Compound	Symmetry	Case	Method	Result	measured
Ba2CrO4	Cmce	-	r2SCAN+U	mean atomic volume 14.8 Å³/atom	Ba2CrO4 (Pna21): volume = 16.76 Å³/atom (diffraction)
BaBi2O4	P4/mmm	-	r2SCAN+rVV10	magnetization M 0.00 μB/atom	-
Li4Sn3Se5	R-3m	-	HSEsol	magnetization M 0.00 μB/atom	-
Fe(OH)2F	Cc	-	DFT (r2SCAN)	ρ 3.37 g/cm³; energy relative to competing phases 32 meV atom⁻¹; E_coh 4.20 eV atom⁻¹	-
orthorhombic AgF2	-	-	rev-vdW-DF2	calculated band gap 0.14 eV	band gap = 2.2 eV (alpha-AgF2, ceramic, spectroscopic ellipsometry)
LuGa(BO3)2	R-3	-	DFT (PBE)	calculated band gap 4.60 eV	-
Ta3O7F	Cmm2	-	DD-r2SCANH with spin-orbit coupling	calculated band gap 4.12 eV	-
Mg6Pd	Cmcm	-	DFT (PBE)	ρ 2.84 g/cm³; energy relative to competing phases -3 meV atom⁻¹; E_coh 2.06 eV atom⁻¹; electronic density of states at the Fermi level N(E_F) 0.39 per eV per atom	-
CoZnGe	Imm2	-	DFT (r2SCAN)	mean atomic volume 14.1 Å³/atom	-
LiIn2AlCl6	Fm-3m	-	r2SCAN+rVV10	magnetization M 0.00 μB/atom	-
La2PtH4O2	Fmmm	-	DFT (r2SCAN)	ρ 7.25 g/cm³; energy relative to competing phases -121 meV atom⁻¹; E_coh 4.95 eV atom⁻¹	-
V3O5	P-1	-	r2SCAN+U	largest site-resolved magnetic moment 1.53 μ_B; saturation magnetic polarisation J_s 0.71 T; E(lowest non-FM order) − E(FM) 7.6 meV per magnetic atom	V3O5 (P2/c): ordered moment = 0.67 μB (for V, 1.5 K, neutron powder diffraction)
NaMnO2	Pmmn	-	r2SCAN+rVV10	ρ 4.30 g/cm³; energy relative to competing phases 5 meV atom⁻¹; E_coh 4.68 eV atom⁻¹	density = 4.2 g/cm³ (β)
LiCrW2O8	P2	-	DFT (r2SCAN)	largest site-resolved magnetic moment 2.38 μ_B; saturation magnetic polarisation J_s 0.00 T; E(lowest non-FM order) − E(FM) -7 meV per magnetic atom	-
Ag2Pb2S3	I213	-	r2SCAN+rVV10	E_f -0.26 eV atom⁻¹	-
Cr2F7	P-1	-	DFT (r2SCAN)	ρ 3.83 g/cm³; energy relative to competing phases 48 meV atom⁻¹; E_coh 4.29 eV atom⁻¹	-
LaHfO2N	Ima2	-	DFT (r2SCAN)	E_f -3.13 eV atom⁻¹	-
1T'''-MoS2	-	-	r2SCAN+rVV10	mean atomic volume 18.4 Å³/atom	MoS2 (R3m): volume = 17.61 Å³/atom (diffraction)
ZrBeB	P-6m2	no spin	DFT (r2SCAN)	ρ 5.23 g/cm³; E_coh 5.83 eV atom⁻¹; electronic density of states at the Fermi level N(E_F) 0.41 per eV per atom	-
Mn2MoO4	C2/c	-	r2SCAN+U+rVV10	energy of the lowest non-altermagnetic order relative to the lowest altermagnetic order 24.3 meV per magnetic atom; avg. altermagnetic splitting ΔE_avg 0.049 eV; maximal altermagnetic spin-splitting energy 0.33 eV	-
NiTiTa2O8	Cmm2	-	DFT (PBE)	calculated smallest direct band-gap energy E_g,dir 1.45 eV	-
Fe2GeO4F	C2/c	-	r2SCAN+U	maximal altermagnetic spin-splitting energy 0.37 eV; avg. altermagnetic splitting ΔE_avg 0.099 eV; energy of the lowest non-altermagnetic order relative to the lowest altermagnetic order 8.0 meV per magnetic atom	-
NaOH	Pbcm	-	r2SCAN+rVV10	magnetization M 0.00 μB/atom	-
MgRuSi	Pnma	(001) surface	DFT (r2SCAN)	γ_surf 1.60 J/m^2	-